MACE-MPA-0 (machine-learned potential) run on CaMgTe2 [R-3m], -2.4% biaxial strain in the (0001) plane finished: strain-induced change in total energy = 9.275 meV atom⁻¹, average of the two in-plane principal stresses (tension taken as positive) = -2.164 GPa
GFN1-xTB (tight binding) run on Ti5MoN6 [P-3m1] finished: minimum optical phonon frequency ω_min at the Γ point (imaginary modes negative) = -154.0 1/cm
PET-OMat-S (machine-learned potential) run on NiB [P2_1/m] finished: mean atomic volume = 8.0 Å³ per atom [lab value: NiB (Cmcm): volume = 8.02 Å³/atom (diffraction)]
rev-vdW-DF2 run on Sn4Ge3PbSi2 [R3m] finished: mean atomic volume = 30.3 Å³ per atom
HSE06 hybrid DFT run on NaAgZnS2 [P3m1] finished: mean atomic volume = 20.5 Å³ per atom
r2SCAN-L run on LiH3SO [C2/m] (remark: doubtful: it includes the strain energy of another functional's geometry) finished: excess enthalpy over a mechanical mixture of C2/m LiH3O2 and C2/m LiH3S2 = 71.26 meV atom⁻¹
r2SCAN+D3(BJ) run on MgSnBr6 [R-3] finished: minimum optical phonon frequency ω_min at the Γ point (imaginary modes negative) = 56.37 1/cm, direction-averaged optical dielectric constant = 4.518, long-wavelength index of refraction (isotropic average) = 2.126
HSE06 hybrid DFT run on elpasolite Cs2NaLuF6 finished: mass density = 5.142 g/cm^3, nearest-neighbor distance averaged over all atoms = 2.382 Å, unit cell dimension a = 9.071 Å, average nearest-neighbor distance around Cs (CN = 8) = 3.209 Å
r2SCAN meta-GGA run on SrB2PtO6 [R-3], at 8 GPa finished: unit cell dimension a = 4.819 Å, cell length c = 16.23 Å, mass density = 6.110 g/cm^3, nearest-neighbor distance averaged over all atoms = 1.536 Å, minimum first-shell distance around Sr = 2.437 Å, maximum distance from Sr to its first-shell neighbors = 2.437 Å
r2SCAN+SOC run on RuIr5 [Cmmm], +2% biaxial strain in the (001) plane finished: electronic DOS in a window of about ±0.2 eV centered on the Fermi energy = 0.889 states/eV per atom
DFT (PBEsol) run on CdInGaSe2Te2 [C2], at 3 GPa (remark: doubtful) finished: static dielectric constant ε0 = 12.7
evGW0@r2SCAN run on Al7N3Sb4 [R3] finished: calculated energy band gap = 1.32 eV
SevenNet-0 (machine-learned potential) run on Mo3Cr [Immm], -1% biaxial strain in the (001) plane finished: minimum optical phonon frequency ω_min at the Γ point (imaginary modes negative) = 105.5 1/cm
N12-SX run on LiRb2TeF [P4/mmm] finished: calculated direct gap Eg,dir = 1.577 eV
HSE06 hybrid DFT run on Ca2Pd3Al [R-3m] finished: formation energy per atom = -0.91 eV per atom
DFT (PBEsol) run on TiCu4Al [F-43m] finished: mean atomic volume = 12.8 Å³ per atom
HISS run on Nb3Al2 [P4/mbm] finished: minimum optical phonon frequency ω_min at the Γ point (imaginary modes negative) = 117.4 1/cm
DFT (PBEsol) run on La2CoRh2Ni [C2/m], +1.6% uniaxial strain along [010], other dimensions held finished: minimum optical phonon frequency ω_min at the Γ point (imaginary modes negative) = 85.56 1/cm
HSE06 hybrid DFT run on La2PdCuGe2 [P-6m2] (remark: without LO-TO splitting) finished: highest Γ-point phonon frequency = 220 1/cm
DFT (PBEsol) run on rhombohedral perovskite LaGaO3, +2.4% uniaxial strain along [1-100] (remark: without LO-TO splitting) finished: highest Γ-point phonon frequency = 686 1/cm
DFT (PBEsol) run on BaLaAuO4 [I4mm] finished: electronic DOS in a window of about ±0.2 eV centered on the Fermi energy = 0.381 states/eV per atom
DFT (PBEsol) run on LiCaRuGa3 [R3m], -1.5% biaxial strain in the (0001) plane finished: mean atomic volume = 16.9 Å³ per atom
r2SCAN+rVV10 run on Ni3In2Se2 [R-3m] finished: mean atomic volume = 16.8 Å³ per atom
PET-MAD-S 1.6 (machine-learned potential) run on CaZrV2O8 [I-4m2] (remark: without LO-TO splitting) finished: highest Γ-point phonon frequency = 912 1/cm
PET-OMat-S (machine-learned potential) run on Ti3TaN2 [Imm2] finished: mean atomic volume = 13.0 Å³ per atom
DFT (PBEsol) run on VMoIrCu [Pmmm] (remark: without LO-TO splitting) finished: highest Γ-point phonon frequency = 271 1/cm
MS-PBEl run on RbKNaAs [P63mc] finished: CBM effective mass = 0.13 m₀
HSE06 hybrid DFT run on Ir2PdSi2 [P4/mbm], on the lattice of Co2PdSi2 finished: calculated energy band gap = 0.00 eV
DFT (PBEsol) run on L12 NbRu3, -1.6% biaxial strain in the (111) plane finished: minimum optical phonon frequency ω_min at the Γ point (imaginary modes negative) = 146.7 1/cm
HSE06 hybrid DFT run on 3C-AlN, +2% biaxial strain in the (001) plane finished: calculated direct gap Eg,dir = 5.280 eV [lab value: AlN (F-43m): smallest direct gap = 5.93 eV (film, spectroscopic ellipsometry)]
PET-OMat-S (machine-learned potential) run on MgCd2HgS4 [I-42m], +1% biaxial strain in the (001) plane finished: mean atomic volume = 25.7 Å³ per atom
PET-MAD-S 1.6 (machine-learned potential) run on Nb2GaP [R-3m] finished: elastic tensor component C44 = 72.00 GPa, Poisson's ratio (Voigt–Reuss–Hill average) = 0.339, vL (polycrystal) = 5.251 km s⁻¹, shear sound speed (polycrystalline) = 2.590 km s⁻¹, elastic-constant Debye temperature TD = 336.8 K